Computed values

Crystal; Space group; Case; Method; Remark; Result; lab value
LuTiSeO₆; #149; -; PBE; -; "ρ_calc 6.174 g/cm³; average distance from each atom to its closest neighbor 1.973 Å; unit-cell edge length a 5.095 Å; c-axis length 4.759 Å; average distance from the Se site to its 6 nearest neighbors 1.933 Å"; -
Li₂TaSbO₆; #146; -; PET-OMat-S (machine-learned potential); -; "arithmetic mean of the Voigt and Reuss shear moduli 106.8 GPa; VRH Young's modulus 255.8 GPa; elastic tensor component C11 258.4 GPa; elastic tensor component C12 45.80 GPa; elastic tensor component C13 96.58 GPa; elastic tensor component C33 285.8 GPa"; -
elpasolite caesium lithium yttrium chloride; -; -1.6% axial strain in the [001] direction; PBE; -; "ΔE vs. the undeformed cell 0.409 meV atom⁻¹; uniaxial stress (tension positive) -0.262 GPa"; -
Ge7Si9; Pm; -1.2% biaxial strain in the (010) plane; PBEsol; -; "unit-cell edge length a 7.743 Å; unit-cell parameter b 3.947 Å; c-axis length 11.61 Å; ρ_calc 3.778 g/cm³; average distance from each atom to its closest neighbor 2.360 Å; minimum first-shell distance around Ge 2.373 Å"; -
Y₄MgZnS₈; #216; +1.5% axial strain in the [111] direction; PBEsol; -; computed E_gap 1.0 eV; -
MnPS₃ (manganese thiophosphate); -; ultrathin sheet; PBEsol; not the ground state; "average distance from each atom to its closest neighbor 2.143 Å; geometric thickness (center to center of the outermost atoms) 3.170 Å; unit-cell edge length a 5.921 Å; average first-shell bond length around the S site 2.047 Å"; -
K2TaNbO6; R3m; +0.75% biaxial strain in the (0001) plane; r2SCAN; -; me* 0.71 m_e; -
HfTiNb₂Si₄; #6; +0.75% (100) biaxial strain; PBEsol; -; "mean density of states in a window of roughly ±0.2 eV centred on EF 0.499 states/eV per atom; ΔE vs. the undeformed cell 1.692 meV atom⁻¹; mean in-plane normal stress in the tension-positive convention 2.529 GPa"; -
Al₂AsSb; #25; at the lattice parameters of Ga₂AsSb; r2SCAN; -; "average distance from each atom to its closest neighbor 2.535 Å; average distance from the Al site to its 4 nearest neighbors 2.558 Å"; -
Ba2Ni5Ge4; C2/m; +1.6% biaxial strain in the (010) plane, other dimensions held; r2SCAN; -; computed E_gap 0.0 eV; -
TaNbMo₂; #44; -; PET-OMat-S (machine-learned potential); -; formation energy per atom -0.1 eV/atom; -
BiGaH₆; #225; -; PBEsol; -; formation energy per atom 0.3 eV/atom; -
Sn₃Se₅S; -; ultrathin sheet; LDA; -; me* 0.32 m_e; -
InAuO; P-42m; -; PBE+D4; -; mean density of states in a window of roughly ±0.4 eV centred on EF 0.210 states/eV per atom; -
GeSiO₄; #113; +1% (001) biaxial strain; rigid-ion Morse (force field); -; V/N 9 A^3/atom; -
Ni₄GeSi; #12; P = 6 GPa; PBEsol; -; V/N 12 A^3/atom; -
HfNbN₂; #5; -; r2SCAN; -; "unit-cell edge length a 10.89 Å; unit-cell parameter b 6.407 Å; c-axis length 5.446 Å; ρ_calc 11.12 g/cm³; average distance from each atom to its closest neighbor 2.183 Å; conventional unit-cell parameter β 109.7 °"; -
Cu2O; Pn-3m; +0.8% biaxial strain in the (110) plane; PBE; -; V/N 13 A^3/atom; unstrained Cu2O (Pn-3m): volume = 12.96 Å³/atom (diffraction)
SnZnO₂; #99; P = 4.5 GPa; r2SCAN+rVV10; -; harmonic mean of the directional hole effective masses 0.559 m_e; -
NdCrO₃ (neodymium orthochromite); #221; -; PBEsol; -; V/N 11 A^3/atom; volume = 11.77 Å³/atom (diffraction)
ZrAlB₄; #47; -; PET-OMat-S (machine-learned potential); -; V/N 9 A^3/atom; -
A-gadolinium sesquioxide; -; biaxially strained by +2% in the (0001) plane, cell otherwise fixed; r2SCAN; -; net spin moment 2.8 μB per atom; -
HfSiO4; F-43m; +1% biaxial strain in the (111) plane; PBE; doubtful; harmonic mean of the directional hole effective masses 1.971 m_e; -
Pd₂HgCoO₄; #12; -; WC; doubtful: it includes the strain energy of another functional's geometry; formation energy per atom -0.5 eV/atom; -